Simulation summary

Q: What does PBEsol give for TiS (P63/mmc) (-3.6% uniaxial strain along [1-100], other dimensions held) (remark: without LO-TO splitting)?
A: The maximum zone-center phonon frequency (no LO-TO splitting) is 380 cm-1.

Q: What does r2SCAN give for AuSbS (Pmn2₁, #31) (remark: doubtful: it relaxed to a cell whose proportions differ from the given one's by over 8%; without LO-TO splitting)?
A: The maximum zone-center phonon frequency (no LO-TO splitting) is 297 cm-1.

Task: estimate the PBEsol result for InGa₃P₂As₂ (R3m, #160) (+1.12% shear strain between [0001] and [1-100]) (remark: without LO-TO splitting).
Answer: maximum zone-center phonon frequency (no LO-TO splitting) 357 cm-1

Q: What does PBEsol give for K₅H₄F (R3̄m, #166) (+1.2% shear strain between [0001] and [11-20]) (remark: without LO-TO splitting)?
A: The maximum zone-center phonon frequency (no LO-TO splitting) is 788 cm-1.

Task: estimate the optPBE-vdW result for ScPdNiIn (F4̄3m, #216) (remark: without LO-TO splitting).
Answer: maximum zone-center phonon frequency (no LO-TO splitting) 212 cm-1

Task: estimate the PBEsol result for Pt₃P₂ (P4̄m2, #115) (remark: without LO-TO splitting).
Answer: maximum zone-center phonon frequency (no LO-TO splitting) 414 cm-1

Q: What does PBEsol give for perovskite potassium tantalate (remark: without LO-TO splitting)?
A: The maximum zone-center phonon frequency (no LO-TO splitting) is 533 cm-1.
In the lab, it shows a highest zone-centre phonon of 838 cm⁻¹ (cubic perovskite, 232 K, infrared reflectance).

Task: estimate the LDA result for ZrRhPtAu (Pmmm) (remark: without LO-TO splitting).
Answer: maximum zone-center phonon frequency (no LO-TO splitting) 210 cm-1

Q: What does PBEsol give for AgCo₄Sn (F4̄3m, #216) (remark: without LO-TO splitting)?
A: The maximum zone-center phonon frequency (no LO-TO splitting) is 348 cm-1.

Task: estimate the EAM (force field) result for TiNiPd₂ (P4/mmm, #123) (remark: without LO-TO splitting).
Answer: maximum zone-center phonon frequency (no LO-TO splitting) 277 cm-1

Q: What does LDA give for Rb₂ZnH₄ (I4/mmm, #139) (remark: without LO-TO splitting)?
A: The maximum zone-center phonon frequency (no LO-TO splitting) is 1135 cm-1.

Task: estimate the SevenNet-0 (machine-learned potential) result for CuCd2InSe4 (Cm) (+2% biaxial strain in the (010) plane, other dimensions held) (remark: without LO-TO splitting).
Answer: maximum zone-center phonon frequency (no LO-TO splitting) 175 cm-1

Task: estimate the PBEsol result for Pt₃In₂Cu (P3̄m1, #164) (remark: without LO-TO splitting).
Answer: maximum zone-center phonon frequency (no LO-TO splitting) 233 cm-1

Task: estimate the PBEsol result for chalcopyrite AgAlSe2 (I-42d) (+1% uniaxial strain along [001]) (remark: without LO-TO splitting).
Answer: maximum zone-center phonon frequency (no LO-TO splitting) 352 cm-1

Task: estimate the PBEsol result for CdBe₂S₂Se (Imm2, #44) (remark: without LO-TO splitting).
Answer: maximum zone-center phonon frequency (no LO-TO splitting) 562 cm-1

Task: estimate the HISS result for AgCu (Pm3̄m, #221) (on the lattice of PdCu) (remark: without LO-TO splitting).
Answer: maximum zone-center phonon frequency (no LO-TO splitting) 224 cm-1

Q: What does r2SCAN give for RbAuICl (R3m) (remark: without LO-TO splitting)?
A: The maximum zone-center phonon frequency (no LO-TO splitting) is 310 cm-1.

Task: estimate the r2SCAN result for hexagonal gallium(III) sulfide (P6₁, #169) (+2% biaxial strain in the (0001) plane, other dimensions held) (remark: without LO-TO splitting).
Answer: maximum zone-center phonon frequency (no LO-TO splitting) 401 cm-1
Experimentally, unstrained Ga2S3 (Cc) has a highest zone-centre phonon of 407 cm⁻¹ (powder, Raman scattering).

Task: estimate the PBEsol result for YCuGa₅ (P4/mmm, #123) (remark: without LO-TO splitting).
Answer: maximum zone-center phonon frequency (no LO-TO splitting) 228 cm-1

Q: What does HSE06 give for SbBP2 (P3m1) (remark: without LO-TO splitting)?
A: The maximum zone-center phonon frequency (no LO-TO splitting) is 696 cm-1.

Task: estimate the WC result for AuBiS2 (R-3m) (-0.75% biaxial strain in the (0001) plane) (remark: without LO-TO splitting).
Answer: maximum zone-center phonon frequency (no LO-TO splitting) 391 cm-1

Task: estimate the r2SCAN result for In₂GaAlAs₄ (I4̄2m, #121) (remark: without LO-TO splitting).
Answer: maximum zone-center phonon frequency (no LO-TO splitting) 332 cm-1

Q: What does r2SCAN give for Ba₂AsI (R3̄m, #166) (remark: without LO-TO splitting)?
A: The maximum zone-center phonon frequency (no LO-TO splitting) is 138 cm-1.

Q: What does PBEsol give for In₃Al₂Sb₂As₃ (R3m, #160) (+1% uniaxial strain along [1-100]) (remark: without LO-TO splitting)?
A: The maximum zone-center phonon frequency (no LO-TO splitting) is 352 cm-1.

Q: What does PET-OMAD-S (machine-learned potential) give for W₂Ru₃Ir₃ (Amm2, #38) (remark: without LO-TO splitting)?
A: The maximum zone-center phonon frequency (no LO-TO splitting) is 251 cm-1.

Q: What does PBEsol give for RuCuBi2O6 (R3) (at 4 GPa) (remark: not the ground state; without LO-TO splitting)?
A: The maximum zone-center phonon frequency (no LO-TO splitting) is 601 cm-1.

Task: estimate the SevenNet-l3i5 (machine-learned potential) result for Rb₂AuF (R3̄m, #166) (remark: without LO-TO splitting).
Answer: maximum zone-center phonon frequency (no LO-TO splitting) 111 cm-1

Task: estimate the PBEsol result for MgLu₃N (Pm3̄m, #221) (remark: without LO-TO splitting).
Answer: maximum zone-center phonon frequency (no LO-TO splitting) 362 cm-1

Task: estimate the HSE06 result for TaW₂Mo (Imm2, #44) (remark: doubtful: differences from other cells or methods may come from unequal k-meshes, smearings or other settings; without LO-TO splitting).
Answer: maximum zone-center phonon frequency (no LO-TO splitting) 257 cm-1

Task: estimate the SevenNet-0 (machine-learned potential) result for Gd3AlC (Pm-3m) (-2.4% biaxial strain in the (001) plane) (remark: without LO-TO splitting).
Answer: maximum zone-center phonon frequency (no LO-TO splitting) 465 cm-1

Q: What does HSE06 give for Li₅Ag (P6̄2m, #189) (remark: without LO-TO splitting)?
A: The maximum zone-center phonon frequency (no LO-TO splitting) is 361 cm-1.

Task: estimate the HSE06 result for ZrCuIn₂ (P4/mmm, #123) (remark: without LO-TO splitting).
Answer: maximum zone-center phonon frequency (no LO-TO splitting) 218 cm-1